DFT results

Co2Pt3Ni (P-3m1), (0001) surface, 19.3 Å film; DFT (r2SCAN); magnetic moment 1.0 μB/atom
SrAgZn intermetallic (P6̄2m, no. 189); HSE12s; computed band gap 0.0 eV
orthorhombic Bi₂S₃; rev-vdW-DF2; volume 25 Å³/atom [expt.: volume 25.11 Å³/atom (diffraction)]
SrCa₂Al intermetallic (P4/mmm, no. 123), (110) face, 5.3 Å slab; hybrid DFT (HSE06); work function 2.8 eV
KPrO2 (R-3m), (11-20) surface, 3.6 Å film; DFT (r2SCAN); electron affinity 1.0 eV
tantalum niobium boride (Ta₂NbB₆) (P3̄1m, no. 162), Ta-site Zr (ZrTa), substituted fraction x = 1/6; HISS; density of states within about 0.4 eV of the Fermi level 0.255 states/eV per atom
RhNiSi4 (R-3m), (11-20) surface, 3.9 Å film; hybrid DFT (HSE06) (remark: doubtful: it includes the strain energy of another functional's geometry); surface energy 1.4 J/m2
In₃Ga₂P₄As (Cm, no. 8), Ga-site Hg (HgGa) (site 2 of 2), substituted fraction x = 1/6; DFT (r2SCAN) (remark: doubtful); substitution energy 1.8 eV
Ti2Au3 (P4/nmm), (100) surface, 11.8 Å film; DFT-PBEsol; mean distance to the nearest neighbour 2.694 Å; distance between the film's outermost nuclei 10.19 Å; shortest distance between two atoms 2.635 Å
NiAl2 (C2/m), (100) surface, 6.4 Å film; DFT (r2SCAN); work function 4.6 eV
Mn₃Ni intermetallic (Fmmm, no. 69), Ni-site Al (AlNi), substituted fraction x = 1/8; DFT-PBEsol (remark: doubtful); lattice constant a 4.972 Å; lattice constant b 4.973 Å; lattice constant c 13.91 Å; mean distance from the doped site to its 12 nearest neighbours 2.530 Å; change in volume per atom 1.450 %
W (Im-3m), Zr substituting for W, 1 in 32; DFT (r2SCAN); density of states within about 0.4 eV of the Fermi level 0.403 states/eV per atom
LaScCu4 (P6/mmm), (10-10) surface, 11.0 Å film; HISS; density of states within about 0.2 eV of the Fermi level 0.535 states/eV per atom
rubidium scandium indium chloride (RbScIn₂Cl₆) (R3, no. 146), In-site Pt (PtIn) (site 2 of 2), substituted fraction x = 1/6; DFT (r2SCAN); net spin moment of the cell 1 μB; largest spin moment on one atom 0.622 μB
W₅Ge₄Si₆ (I4mm, no. 107), Ge-site Bi (BiGe) (site 3 of 4), 25% Bi doping; hybrid DFT (HSE06); density of states within about 0.4 eV of the Fermi level 0.323 states/eV per atom
sodium palladium nickel oxide (Na₂PdNiO₄) (P2/m, no. 10); DFT (r2SCAN); lattice constant a 5.318 Å; lattice constant b 3.050 Å; lattice constant c 5.495 Å; β of the conventional cell 108.7 °